compound, symmetry, case, functional, remark, result, observed
VPd7, I4/mmm, +2% uniaxial strain along [110], HISS, -, calculated band-gap energy 0.0 eV, -
SnY6SiC2, "Fm-3m, #225", -, DFT-HSE06, without LO-TO splitting, highest-frequency Γ mode without LO–TO splitting 509 1/cm, -
Ir5Al4Ge, P4/mmm, -1% uniaxial strain along [110], v2-sregTM, -, density of states within about 0.2 eV of the Fermi energy 0.301 states/eV per atom, -
PbTlI3, "I4/mcm, #140", -, DFT-r2SCAN, -, ΔHf -0.8 eV per atom, -
Pt2Si, I4/mmm, -, rev-vdW-DF2, -, atomic volume 16 Å^3/atom, volume 15.49 Å³/atom (diffraction)
TiMgN2, "R-3m, #166", -, PET-MAD-S 1.6 (machine-learned potential), -, atomic volume 10 Å^3/atom, -
In5N2P2Sb, R3m, -, PET-OMat-S (machine-learned potential), -, atomic volume 24 Å^3/atom, -
scheelite-type VScO4, "I4_1/a, #88", +1.5% isotropic strain within the (001) plane, r2SCAN+D3(BJ), without LO-TO splitting, highest-frequency Γ mode without LO–TO splitting 829 1/cm, "unstrained VScO4 (I41/a): highest zone-centre phonon 826.1 cm⁻¹ (powder, Raman)"